## Ba2FeO5 in I4mm, spins parallel
SCAN+rVV10 results
remark: doubtful: the average over energy may be far from the value at the Fermi level itself, and can even change the other way
electronic DOS in a window of about ±0.4 eV centered on the Fermi energy: 0.529 states/eV per atom

## hafnium germanide (HfGe) in Immm
vdW-DF3-opt1 results
theoretical E_gap: 0.0 eV
expt.: HfGe (Pnma): band gap 0 eV (metallic, no gap)

## P₂TeSe₈ in C2/m
HSE06+D3 results
theoretical E_gap: 0.9 eV

## PbP2O6F2 in P-3
LDA results
theoretical E_g (direct): 2.684 eV